DFT results

PdNi, (110)-oriented film, t_film ≈ 9 Å, surface ∥ parent {100}_cubic | DFT (r2SCAN) | electron work function 4.88 eV
GeSiO4 in P2/c | HSE06@PBE | calculated minimum direct energy gap 5.327 eV
PbSi3C3Sn, neutral tin antisite on the lead site (Sn_Pb) in a sheet, 32 atoms/cell | PBE+D3 (remark: doubtful) | density of electronic states g(E) within roughly 0.4 eV on either side of the Fermi level 0.208 states/eV per atom
fluorite-type AuGa2 | DFT-PBEsol | volume per atom 18.8 Å3/atom; vs measured: volume = 18.57 Å³/atom (diffraction)